HgZn₂SSe₂ in #44 by HSE => V/N 24.0 Å³ per atom
AlSb in F-43m by r²SCAN => V/N 29.5 Å³ per atom; vs experimental value: volume 28.86 Å³/atom (diffraction)
Hf₂Nb₂PdIn in #6 by GGA-PBEsol => V/N 18.5 Å³ per atom
Li2Zn2AsP in Cm, -1.2% uniaxial strain along [100] by r²SCAN => V/N 15.6 Å³ per atom
MgGa2S3Se in P1 by r²SCAN => V/N 23.1 Å³ per atom
Al₃BP₃As in #25, -0.75% equibiaxial strain in (001) by GGA-PBEsol => V/N 18.3 Å³ per atom
IrNi₂InC in #123 by LDA => V/N 12.0 Å³ per atom
SnTiSiGeO₇ in #1 by HSE => V/N 12.2 Å³ per atom
GaAl3PAs3 in Cm, -1% biaxial strain in the (010) plane by PET-OMAD-S (machine-learned potential) => V/N 21.9 Å³ per atom
monoclinic Y₂O₃ in #12, +0.75% [100] uniaxial strain by HSE => V/N 13.7 Å³ per atom; vs experimental value: unstrained Y2O3 (Ia-3): volume 14.87 Å³/atom (diffraction)
Cu₁₀SnGe in #12, pressure: 6 GPa by GGA-PBEsol => V/N 12.0 Å³ per atom
CaCo₂SiSb in #42 by GGA-PBEsol => V/N 16.7 Å³ per atom
Sc₂Cu₃Zn in #164 by GGA-PBEsol => V/N 15.0 Å³ per atom
InTaSe₄ in #13, +2% [100] uniaxial strain by PET-OMat-S (machine-learned potential) => V/N 25.8 Å³ per atom
BaMgGa3 in F222 by PET-OMAD-S (machine-learned potential) => V/N 23.1 Å³ per atom
Cs₂SrMg₂S₄ in #12, +0.8% equibiaxial strain in (001) by HSE => V/N 30.3 Å³ per atom
L12 TiAl3 in Pm-3m by revTPSS => V/N 15.4 Å³ per atom
Cu2MnZrO4 in Amm2 by GGA-PBEsol => V/N 12.5 Å³ per atom
HfTa₃C₂N₂ in #156 by MACE-MPA-0 (machine-learned potential) => V/N 11.4 Å³ per atom
LaCu₂BiO₂Se₂ in #99 by rMS-RPBEl => V/N 17.8 Å³ per atom
TiTa₂C₂ in #71 by r²SCAN => V/N 12.7 Å³ per atom
NaAlPH in #186 by HSE => V/N 17.4 Å³ per atom
C49 HfSi₂ in #63, +1.5% equibiaxial strain in (010) by r²SCAN => V/N 16.5 Å³ per atom; vs experimental value: unstrained HfSi2 (Cmcm): volume 16.23 Å³/atom (diffraction)
SrN₂ in #139 by r2SCAN+rVV10 => V/N 15.0 Å³ per atom